Simulation summary

Rh3 Sc1 Si2 (space group P6/mmm, hexagonal) by r2SCAN -> volume 15.3 Å³/atom
Ba1 Cu2 O10 Pt1 Sr2 Y2 (space group Cm, monoclinic) by r²SCAN+rVV10 -> volume 13.6 Å³/atom
Gd3VO6 (space group Cmc21) by r2SCAN -> volume 14.0 Å³/atom
Hg1 La3 N1 (space group C2/m, monoclinic) by r2SCAN -> volume 26.6 Å³/atom
La3 O10 U2 (space group Cm, monoclinic) by r²SCAN+U -> volume 14.2 Å³/atom
Fe5 O14 Sr5 (space group C2/m, monoclinic) by r2SCAN -> volume 11.9 Å³/atom
Ca3 Ga2 P4 (space group C2/c, monoclinic) by r2SCAN -> volume 22.3 Å³/atom
Ta3Al (space group Cmcm) by r²SCAN+rVV10 -> volume 17.2 Å³/atom
C2 Tb3 Th1 (space group R-3m, rhombohedral) by vdW-DF3-opt2 -> volume 22.9 Å³/atom
Al1 Ga1 La1 (space group I41md, tetragonal) by r2SCAN -> volume 24.6 Å³/atom
Ag7 Cd16 Ga8 Na1 S32 (space group Cm, monoclinic) by r²SCANh -> volume 23.5 Å³/atom
BaIr2In9 (space group P6/mmm) by r²SCAN+rVV10 -> volume 24.4 Å³/atom [observed: volume = 24.16 Å³/atom (293 K, diffraction)]
Ba3BiN (space group P63/mmc) by r2SCAN -> volume 34.4 Å³/atom
CuTi32O4N12 (space group R-3m), no spin by r2SCAN -> volume 12.5 Å³/atom
CoSn2 (space group I4/mcm) by r²SCAN+rVV10 -> volume 17.9 Å³/atom [observed: volume = 18.42 Å³/atom (diffraction)]
As1 Co1 Sc4 (space group P4/mcc, tetragonal) by r2SCAN -> volume 20.1 Å³/atom
wurtz-kesterite Li2ZnSnSe4 by r2SCAN -> volume 24.9 Å³/atom [observed: volume = 24.45 Å³/atom (296 K, diffraction)]
MgCrO4 (space group C2/m) by HSE06 -> volume 12.4 Å³/atom [observed: volume = 12.47 Å³/atom (diffraction)]
Cu2 Na1 O2 (space group Pnma, orthorhombic) by r2SCAN -> volume 11.8 Å³/atom
Ac2 O6 Ru1 (space group P212121, orthorhombic) by r2SCAN -> volume 15.4 Å³/atom
ilmenite-type NaNbO3 by HSE06 -> volume 12.9 Å³/atom [observed: volume = 12.83 Å³/atom (diffraction)]
In5SnSb3Te (space group P1) by r²SCAN+rVV10 -> volume 35.1 Å³/atom
Ga6 La1 Pd1 (space group P4/mmm, tetragonal) by r²SCAN+rVV10 -> volume 18.7 Å³/atom
Cu1 Ga2 Rh1 (space group Cmme, orthorhombic) by r2SCAN -> volume 13.4 Å³/atom